(021)-oriented orthorhombic Zn3Sn2P4Te surface in F222, #22
functional: r2SCAN+rVV10
remark: may be polar
specific surface energy: 0.9 J m-2

rhombohedral lutetium copper magnesium telluride (LuCuMgTe3) in R3m, #160
functional: DFT-r2SCAN
mean atomic volume: 29 Å3/atom

Lu2ZrN3 in I4/mmm, (110) surface
functional: DFT-r2SCAN
work function φ: 1.9 eV

Cs4Te3SeS2 in P1
functional: an optimally tuned hybrid (PBE-based, with a spin-orbit correction)
theoretical Eg,dir − Eg,fund (OT hybrid functional): 0.06 eV

orthorhombic V2SiO5 in Fddd, #70, temperature: 600
functional: Boltzmann equation in the hybrid HSE06
remark: without scattering by spins
orientationally averaged κph at T = 600 K from the BTE with HSE06 force constants: 7.61 W/m-K
HSE06 Boltzmann-transport lattice thermal conductivity κl along the poorest-conducting direction at 600 K: 4.33 W/m-K
κL anisotropy (max/min) at 600 K from the HSE06 phonon BTE: 2.15

monoclinic NiNb8PTe8 in C2/m, #12
functional: r2SCAN+rVV10
E_form: -0.3 eV per atom

Cd2InSbTe2 in Pmn21
functional: DFT-HSE06
theoretical smallest valence-to-conduction band separation at the same k-point: 0.96 eV

rhombohedral lithium calcium nitride (Li2Ca2N) in R-3m, #166
functional: r2SCAN+rVV10
bulk modulus K: 20 GPa

(100)-oriented half-Heusler ZrCoBi surface, spin-unpolarized
functional: DFT-r2SCAN
remark: may be polar
specific surface energy: 1.9 J m-2

tetragonal intermetallic RuPtAl2 in P4/mmm, #123
functional: DFT-r2SCAN
E_form: -1.0 eV per atom

monoclinic tin arsenide (SnAs2) in C2/m, #12
functional: DFT-r2SCAN
E_form: 0.0 eV per atom

Au2Zn3 in Cmcm
functional: r2SCAN+rVV10
shear modulus G: 37 GPa
Young's modulus: 102 GPa

orthorhombic thallium silver gallium telluride (Tl4AgGaTe4) in I222, #23
functional: DFT-r2SCAN
E_form: -0.3 eV per atom

cubic lithium copper arsenide (LiCuAs) in F-43m, #216
functional: DFT-PBEsol
shear modulus G: 29 GPa
Young's modulus: 77 GPa

orthorhombic nickel scandium nitride (NiSc4N3) in Cmcm, #63
functional: phonons alone in r2SCAN, at 300 K
conduction-electron mean free path at 300 K calculated with r2SCAN plus any correction for spin-orbit interaction: 13.1 nm
r2SCAN electron-phonon resistivity at 300 K, SOC-corrected where applicable: 25.44 μΩ-cm

tetragonal magnesium zirconium nitride (MgZr2N3) in I4/mmm, #139
functional: DFT-r2SCAN
magnetization M: 0.0 Bohr magnetons per atom

tetragonal dysprosium copper zinc silicide (DyCuZnSi2) in I-4m2, #119
functional: DFT-r2SCAN
E_form: -0.5 eV per atom

Y4SiSe3 in Pm-3m, spin-orbit: if heavy
functional: DFT-r2SCAN
r2SCAN resistivity of a square wire of width 8 nm at 300 K, including any spin-orbit correction: 40.8 μΩ-cm

SrI2·6H2O in P321, (11-20) surface
functional: r2SCAN+rVV10
specific surface energy: 0.3 J m-2

orthorhombic cadmium titanium oxide (CdTiO3) in Pnma, #62, gap: HSE06, wavelength: 589, thickness: 500
functional: an independent-particle absorption spectrum (r2SCAN, shifted to HSE06's gap)
theoretical offset of the absorption edge above Eg: 0.21 eV
refractive index at a wavelength of 589 nm: 2.47
Δn(589 nm): 0.022

tetragonal strontium oxide (SrO2) in I4/mmm, #139
functional: DD-r2SCANH with spin-orbit coupling
theoretical band gap Eg: 6.4 eV

Ti2V3C5 in R-3m
functional: linear response in r2SCAN
dimensionless e-ph coupling constant: 0.66

rhombohedral barium nickel oxide (Ba3Ni2O6) in R-3c, #167
functional: Slack's formula on r2SCAN+U's elastic constants
κL (Slack, 300 K): 3.1 W/m-K

tetragonal lanthanum bismuth titanium oxide (La2Bi2Ti2O3) in I4/mmm, #139, double counting: following, kelvin: 600
functional: r2SCAN+DMFT at 600 K, paramagnetic
band gap of the paramagnetic state from DMFT: 0.0 eV
DMFT mass enhancement: 1.42

hexagonal WMoSe2S2 in P-6m2, #187
functional: G0W0 with spin-orbit coupling
theoretical band gap Eg: 1.2 eV
measured: WMoSe2S2 (alloy, P63/mmc): optical gap = 1.74 eV (nanostructure, UV-Vis absorbance)

LiHg2 in P6222
functional: r2SCAN, for the best-conducting or the mean polarisation
lowest plasmon resonance energy (max-conductivity or avg. polarization): 6.85 eV

hexagonal Ca4ZnAl2Si3Te2 in P63/mmc, #194
functional: DFT-HSE06
theoretical band gap Eg: 0.0 eV

orthorhombic ordered Mg0.5Cd0.5As2 in F222, #22
functional: r2SCAN+rVV10
mean atomic volume: 24 Å3/atom

orthorhombic MgMoTeO6 in P21212, #18
functional: an optimally tuned hybrid (PBE-based, with a spin-orbit correction)
theoretical Eg,dir − Eg,fund (OT hybrid functional): 0.09 eV

Mg3Ge2Te6 in P-31c
functional: DFT-HSE06
theoretical smallest valence-to-conduction band separation at the same k-point: 1.64 eV
crystal density: 4.96 g/cc
energy above the lowest-energy combination of other phases: 6 meV per atom

tetragonal Mn4AsTe2 in I4/mmm, #139, double counting: fixed, bands: r2scan, kelvin: 600
functional: r2SCAN+DMFT at 600 K with a fixed double counting, paramagnetic, with an assumed rate for phonons
DMFT-calculated specific electrical resistance at 600 K: 1039 μΩ-cm
thermopower S (DMFT, PM phase, 600 K): -44 μV K⁻¹

orthorhombic AgInSeS in I212121, #24
functional: DFT-HSE06
magnetization M: 0.0 Bohr magnetons per atom